DFT results

[HSE06] Pd3Si [Pnma, #62]: lattice constant a = 5.810 Å, lattice constant b = 7.558 Å, lattice constant c = 5.254 Å; vs experiment: a = 5.735, b = 7.555, c = 5.26 Å (diffraction, on the paper's own axes)
[PET-MAD (a learned potential that was trained on r²SCAN), at its own relaxed structure and not DFT's] Ti2Ag [I4/mmm]: energy of formation = -0.05 eV/atom; vs experiment: formation enthalpy -6.901 kJ/mol (powder, direct synthesis calorimetry)
[revPBE+D3] Ba(N3)2 (barium diazide) [P2_1/m, #11]: static permittivity = 8.0; vs experiment: static permittivity 7.7
[BLYP] Sr2CdGe2OS6 [P-42_1m, #113]: lattice constant a = 9.919 Å, lattice constant c = 6.406 Å; vs experiment: a = 9.608 Å (single crystal, 296 K, single-crystal X-ray diffraction)